Computed values

We ran HSE03 on trigonal MgCd₃S₃Se in P3m1, No. 156 (3 GPa) and found that its computed minimum vertical band gap is 1.912 eV.

When rhombohedral Al₂CO in R3̄m, No. 166 (12 GPa) is calculated with WC, the computed minimum vertical band gap is 0.755 eV.

When tetragonal Cs₂CaCl₂I₂ in I4/mmm, No. 139 (uniaxial ε_[100] = +3%, ε⊥ = 0) is calculated with HSE06, the computed minimum vertical band gap is 5.308 eV.

When tetragonal CuSc₃P₂Te₂ in P4̄m2, No. 115 is calculated with HSE06, the computed minimum vertical band gap is 1.766 eV.

When trigonal GaAl₂P₃ in P3m1, No. 156 (uniaxial ε_[0001] = +3%, ε⊥ = 0) is calculated with rSCAN, the computed minimum vertical band gap is 2.435 eV.

When tetragonal MgCdSe₂ in P4̄m2, No. 115 is calculated with HSEsol, the computed minimum vertical band gap is 2.327 eV.

When MgAlGaSnAs4 in I-4 (at 3 GPa) is calculated with N12, the computed minimum vertical band gap is 1.053 eV.

We ran HSE06 on SrHfPdAs2 in I-4m2 (on the lattice of SrHfNiAs2) and found that its computed minimum vertical band gap is 0.295 eV.

When trigonal Cs₄Sn₃PbSb₄ in P3m1, No. 156 (-2.4% biaxial strain in (101̄0), no Poisson relaxation) is calculated with r²SCANh, the computed minimum vertical band gap is 0.634 eV.

When α-Bi₂Te₃ (-2.4% uniaxial deformation along [11̄00]) is calculated with rVV10, the computed minimum vertical band gap is 0.255 eV. In the lab, unstrained Bi2Te3 (R-3m) shows a smallest direct gap of 0.18 eV.

When α-V2O5 in Pmmn is calculated with MS1, the computed minimum vertical band gap is 2.330 eV. Experiment gives it a smallest direct gap of 2.3 eV (powder, diffuse reflectance).

When hexagonal ScAuO₂ in P6₃/mmc, No. 194 (+1% biaxial strain in (0001), no Poisson relaxation) is calculated with HSE06, the computed minimum vertical band gap is 3.061 eV.

When monoclinic Sc₂SiGeO₇ in Cm, No. 8 is calculated with HSE06, the computed minimum vertical band gap is 6.629 eV.

We ran TPSSh on β-Si₃N₄ and found that its computed minimum vertical band gap is 5.535 eV. Experiment gives Si3N4 (c (cubic), Fd-3m) a band gap of 4.8 eV.

When rhombohedral GaBP₂ in R3m, No. 160 (-1.5% uniaxial deformation along [11̄00]) is calculated with OFR2, the computed minimum vertical band gap is 1.289 eV.

When 2H-WSe₂ in P6₃/mmc, No. 194 (strained +5.4% in shear between [112̄0] and [0001]) is calculated with rev-vdW-DF2, the computed minimum vertical band gap is 1.515 eV. Measurements on unstrained WSe2 (P63/mmc) find a smallest direct gap of 1.62 eV (spectroscopic ellipsometry).

We ran DD-r²SCANH on YAlO3 in Pnma (at 9 GPa) and found that its computed minimum vertical band gap is 8.712 eV.

We ran HSE06 on monoclinic K₂Li₂PbO₄ in C2/m, No. 12 and found that its computed minimum vertical band gap is 3.281 eV.

When rhombohedral Cd₂Hg₅Te₇ in R3m, No. 160 is calculated with HSE06, the computed minimum vertical band gap is 0.232 eV.

We ran HSE06 on trigonal In₂AlP₂As in P3m1, No. 156 and found that its computed minimum vertical band gap is 1.800 eV.

We ran ωB97X on MgCu2SiS4 in I-42m (+2.25% biaxial strain in the (001) plane) and found that its computed minimum vertical band gap is 7.641 eV. Experiment gives unstrained MgCu2SiS4 (Pmn21) a band gap of 3.2 eV (powder, UV/Vis/NIR diffuse reflectance).

We ran revPBE0 on Ga2AlNP2 in Imm2 and found that its computed minimum vertical band gap is 1.901 eV.

We ran DD-RSH-CAM+SOC on trigonal Sc₂O₂Se in P3̄m1, No. 164 and found that its computed minimum vertical band gap is 3.073 eV.

We ran DD-RSH-CAM on rhombohedral Cu₂SnBr₆ in R3̄, No. 148 (8 GPa) and found that its computed minimum vertical band gap is 2.522 eV.

When monoclinic C₂HgN₂S₂ in P2₁/c, No. 14 is calculated with r²SCAN+D3(BJ), the computed minimum vertical band gap is 2.822 eV.

When LaLuCu2O2Se2 in P4mm is calculated with rSCAN, the computed minimum vertical band gap is 1.408 eV.

We ran HSE06 on SnGe4Se4Te in R3m and found that its computed minimum vertical band gap is 0.631 eV.

When rhombohedral LaH₂Br in R3̄m, No. 166 (4.5 GPa) is calculated with r²SCAN+D3(BJ), the computed minimum vertical band gap is 3.240 eV.

When rhombohedral AlRhF₆ in R3̄, No. 148 (+3% uniaxial deformation along [11̄00]) is calculated with r²SCAN, the computed minimum vertical band gap is 2.418 eV.

We ran r²SCANh+SOC on rhombohedral In₂Al₃P₅ in R3m, No. 160 and found that its computed minimum vertical band gap is 2.742 eV.

When CaIn2PbBr6 in R3 (-3% uniaxial strain along [0001]) is calculated with sX-LDA, the computed minimum vertical band gap is 3.309 eV.

When monoclinic BiSbTe₂I₂ in Pm, No. 6 is calculated with RS-DDH, the computed minimum vertical band gap is 1.486 eV.